Calculations on BrNNi2 [P-4m2] with PET-OMAD-S (machine-learned potential) yield a mean atomic volume of 15 Å³ per atom. With GGA-PBEsol, we obtain for intermetallic WMo5 [P4/mmm] (uniaxial [001] strain of -2.4%) a mean atomic volume of 15 Å³ per atom. With GGA-PBE, we obtain for the tungsten rhenium oxide WReO6 [P4/mmm] (at 2.5 GPa) a mean atomic volume of 14 Å³ per atom. Calculations on the strontium tin titanium oxide Sr3SnTi2O9 [Cmmm] ((001) in-plane biaxial strain of +2.4%) with GGA-PBEsol yield a mean atomic volume of 13 Å³ per atom. Calculations on GeO8SiSn2 [P-4m2] with GGA-PBEsol yield a mean atomic volume of 23 Å³ per atom. Calculations on GaInPSb [P3m1] with PET-OMat-S (machine-learned potential) yield a mean atomic volume of 28 Å³ per atom. Calculations on the sodium lithium telluride Na2LiTe3 [Cmcm] with PET-MAD-S 1.6 (machine-learned potential) yield a mean atomic volume of 30 Å³ per atom. With GGA-PBEsol, we obtain for InGaAl2P4 [P1] a mean atomic volume of 21 Å³ per atom. Calculations on the magnesium zinc tin oxide MgZnSn2O6 [R3] with MACE-MPA-0 (machine-learned potential) yield a mean atomic volume of 12 Å³ per atom. With PET-OMAD-S+D3(BJ) (machine-learned potential), we obtain for GaIn3Se2Te2 [P3m1] (uniaxial [1-100] strain of -4.5%) a mean atomic volume of 28 Å³ per atom. Calculations on purple plague (Al2Au) (at 20 GPa) with EAM (force field) yield a mean atomic volume of 16 Å³ per atom. When Al2Au (Fm-3m) at ambient pressure is measured, the volume is 18.00 Å³/atom (diffraction). With GGA-PBEsol, we obtain for the strontium titanium oxide SrTiO3 [Amm2] (uniaxial [100] strain of +1.6%) a mean atomic volume of 12 Å³ per atom. Experiment gives unstrained SrTiO3 (Pm-3m) a volume of 11.85 Å³/atom (diffraction). Calculations on the lead tin titanium oxide Pb2SnTiO6 [P4/mmm] with SevenNet-0+D3(BJ) (machine-learned potential) yield a mean atomic volume of 13 Å³ per atom. With PET-OMat-S (machine-learned potential), we obtain for intermetallic Co3Pd3Ni2 [Pmm2] a mean atomic volume of 13 Å³ per atom. With r2SCAN meta-GGA, we obtain for As3Nb2P5W2 [Cm] (uniaxial [010] strain of +1%) a mean atomic volume of 16 Å³ per atom. With MACE-MPA-0 (machine-learned potential), we obtain for La2Ni2I [P-6m2] (-1.5% biaxial strain in the (11-20) plane) a mean atomic volume of 26 Å³ per atom.